DFT results

Calculations on TiPtPd (space group P4/nmm) with r2SCAN yield a crystal density of 12.53 g/cm3, a mean distance to the closest neighbouring atom of 2.665 angstrom, an a of 3.266 angstrom, a c-axis lattice parameter of 8.683 angstrom and an average distance from the Pd site to its 14 nearest neighbors of 2.912 angstrom.

With r2SCAN, we obtain for ZnCdSSe (space group Pmc21) a wavenumber of the lowest-lying optical phonon at the Brillouin zone centre (negative if imaginary) of 44.84 cm^-1, an average ε_∞ of 5.879 and a directionally averaged long-wavelength refractive index of 2.425.

With HSE06, we obtain for orthorhombic Fe5Ge (space group #65) a theoretical band-gap energy of 0.00 eV.

Calculations on tetragonal Cs3ReO4 (space group #121) with r2SCAN (remark: doubtful) yield a m_e* of 1.00 m_e.

With PBEsol, we obtain for B8 barium oxide a heat of formation of -2.64 eV atom⁻¹. In the lab, BaO (cubic, Fm-3m) shows a formation enthalpy of -548.1 kJ/mol (298 K).

Calculations on orthorhombic HfO2 (hafnium oxide) (space group #29) (biaxial ε_∥ = -2%, (001) plane) with r²SCAN0 yield a theoretical lowest direct band-gap energy E_dir of 7.281 eV. Measurements on unstrained HfO2 (phase not stated) find a smallest direct gap of 5.9 eV.

With r2SCAN, we obtain for rhombohedral Ga4Al3N7 (space group #160) a hole effective mass (harmonic mean over directions) of 0.764 m_e, a G_VRH of 186.2 GPa, a VRH Young's modulus of 450.6 GPa, a C11 of 567.4 GPa and a C12 of 130.9 GPa.

With HSE06, we obtain for monoclinic In2Si2O7 (indium disilicate) (space group #12) (under uniaxial strain of -2% in the [001] direction) a volume per atom of 11.9 A^3/atom. When unstrained In2Si2O7 (C2/m) is measured, the volume is 11.89 Å³/atom (300 K, diffraction).

Calculations on Sr3Ca5As4 (space group C2) (+1.12% shear strain between [010] and [001]) with r2SCAN yield a wavenumber of the lowest-lying optical phonon at the Brillouin zone centre (negative if imaginary) of 33.43 cm^-1.

Calculations on monoclinic Rb2HfBr4I2 (space group #12) with rSCAN yield a volume per atom of 38.0 A^3/atom.

Calculations on SrZrO3 (space group R3c) with LDA yield a heat of formation of -3.68 eV atom⁻¹. Experiment gives SrZrO3 (Pnma) a formation enthalpy of -1767.3 kJ/mol, or -3.6634 eV/atom (298 K).

Calculations on rhombohedral Sr3Be3SbAs2H3 (space group #146) with HSE06 yield a m_e* of 0.49 m_e.

Calculations on Mo2Al (space group P-3m1) with r2SCAN yield an a of 4.422 angstrom, a c-axis lattice parameter of 2.714 angstrom, a crystal density of 7.909 g/cm3, a mean distance to the closest neighbouring atom of 2.663 angstrom and a mean separation ⟨d⟩ between molybdenum and its 14 closest neighbors of 2.900 angstrom.

With PBEsol, we obtain for orthorhombic CsTe (space group #55) a bulk modulus B_0 of 14 GPa.

Calculations on rhombohedral BeZn4S4Se (space group #160) with r2SCAN yield a heat of formation of -0.97 eV atom⁻¹.

With SevenNet-l3i5 (machine-learned potential), we obtain for rhombohedral MgSnAsSb (space group #160) a heat of formation of -0.22 eV atom⁻¹.